Computed values

SG4 predicts that Zr at the Ta position (site 1 of 2) in tetragonal Ta4W5Mo (space group #123) (1 in 16) (remark: doubtful: it includes the strain energy of another functional's geometry) has a substitution energy of 0.84 eV.

r2SCAN meta-GGA gives Mo at the Ni position in trigonal Ni2In3 (space group #164) (1 in 12) (remark: doubtful) a substitution energy of 2.16 eV.

DFT (PBEsol) predicts that orthorhombic In2Al2NAs3 (space group #38) has a volume of 21.6 Å³ per atom.

SOGGA11 predicts that W at the Al position in D0c Pt3Al (1 in 8) has a density of states within about 0.4 eV of the Fermi level of 0.481 states/eV per atom.

DFT (PBEsol) gives monoclinic MgCd2O3 (space group #9) a volume of 14.5 Å³ per atom.

HSE06 hybrid DFT predicts that a (100)-oriented surface of tetragonal PdZrSb2 (space group #129) (4.2 Å film) (remark: doubtful: it includes the strain energy of another functional's geometry) has a surface energy of 0.76 J/m².

DFT-LDA predicts that a neutral O interstitial in RuRh7 (space group Fm-3m) (32-atom cell) has a density of states within about 0.4 eV of the Fermi level of 1.273 states/eV per atom.

HSE06+D3 predicts that rhombohedral H3SBr (space group #160) has a shear modulus (Hill average) of 7.25 GPa, a Young's modulus (Hill average) of 18.24 GPa, an elastic constant C11 of 33.94 GPa, an elastic constant C12 of 11.74 GPa, an elastic constant C13 of 10.78 GPa and an elastic constant C33 of 9.32 GPa.

DFT (PBEsol) predicts that S at the O position (site 1 of 5) in monoclinic InVO4 (space group #12) (1 in 32) has a substitution energy of 3.23 eV.

HSE06 hybrid DFT predicts that trigonal TaTi2SiC4 (space group #156) has a calculated band gap of 0.00 eV.

r2SCAN+D3(BJ)-ATM predicts that Se at the N position in orthorhombic AgCNS (space group #58) (12.5% Se) has a calculated widest gap near the Fermi level of 1.148 eV and a calculated gap between filled and empty levels of 1.148 eV. Experiment gives AgCNS (C2/c) a band gap of 3.4 eV (powder, nanostructure, diffuse reflectance).

DFT (PBEsol) gives a (10-11)-oriented surface of rhombohedral Au2SnSb2 (space group #166) (10.6 Å film) a surface energy of 0.80 J/m².